Calculations on CoFeSi4 (R-3m) (-1.2% uniaxial strain parallel to [1-100]) with SCAN yield a DOS within ~0.2 eV of E_F of 0.562 states/eV per atom.
With PBE0, we obtain for H4InNF4 (I4/mcm) a calculated band-gap energy of 6.75 eV.
With HSEsol, we obtain for In2AlB3N6 (P-6) a calculated direct gap E_g,dir of 3.130 eV.
Calculations on MgSnO2 (Imma) (Imm2 order) with DFT (PBE) yield a ΔE relative to the Imma configuration of -0.002 meV atom⁻¹.
Calculations on NbHfC2 (P4/mmm) with r2SCAN meta-GGA yield a θ_D from elastic constants of 654.6 K.
With DFT (PBE), we obtain for VCoN2 (R-3m) a calculated band-gap energy of 0.00 eV.
With SevenNet-0 (machine-learned potential), we obtain for Ga2BiLaO6 (P-3m1) a wavenumber of the lowest-lying optical phonon at the Brillouin zone centre (negative if imaginary) of 61.58 cm-1.
Calculations on TaYO4 (I-4m2) with MACE-MPA-0 (machine-learned potential) yield a volume per atom of 15.2 Å3/atom. When TaYO4 (P2/c) is measured, the volume is 12.25 Å³/atom (diffraction).